Calculated properties

HfNb2C2 (space group C2/m), Mo substituting for Nb, 1 in 14 by r2SCAN+rVV10+SOC → density of states within about 0.4 eV of the Fermi level 0.297 states/eV per atom
MoAu4 (space group I4/m) by PET-OMat-S (machine-learned potential) → volume 17.4 Å³/atom
Ga3AlSeTe5(010) surface (space group Cm), thickness t = 4.1 Å by HSE06 → theoretical band gap 2.33 eV
NiAs-type aluminum monophosphide (space group P63/mmc) by r²SCAN → volume 15.9 Å³/atom
Ag2CO3 (space group P21/m), Te substituting for Ag, 1 in 12 by optB88-vdW → theoretical widest gap near the Fermi level 1.040 eV, theoretical gap between filled and empty levels 0.000 eV [measured: Ag2CO3 (P21/m): optical gap 2.36 eV (from a Tauc plot for an indirect gap, at an unstated temperature, by diffuse reflectance, on a powder)]
Mo2CoNi(100) surface (space group I4/mmm), thickness t = 7.4 Å by r²SCAN → magnetic moment 0.26 μB/atom
Cs2PbCl2Br2(100) surface (space group I4/mmm), thickness t = 11.2 Å by HSE06 → mean distance to the nearest neighbour 3.052 Å, distance between the film's outermost nuclei 8.600 Å, shortest distance between two atoms 2.689 Å
Pd5Ag2(001) surface (space group C2/c), thickness t = 10.7 Å by r²SCAN → mean distance to the nearest neighbour 2.724 Å, distance between the film's outermost nuclei 9.970 Å, shortest distance between two atoms 2.636 Å
SrCuAs (space group P63/mmc), (11-20) surface, 8.4 Å film by PBEsol → surface energy 0.98 J/m2
perovskite strontium ferrate(IV), Sr-site K, 1/8 substitution by MVS → density of states within about 0.4 eV of the Fermi level 0.191 states/eV per atom, spin polarisation near the Fermi level 0.90 %, largest spin moment on one atom 3.393 μB
Ag4SnBi (space group F-43m) by mBEEF → density of states within about 0.4 eV of the Fermi level 0.322 states/eV per atom
LaPd2GeSb(110) surface (space group P4/nmm), thickness t = 4.5 Å by PBEsol → density of states within about 0.2 eV of the Fermi level 0.705 states/eV per atom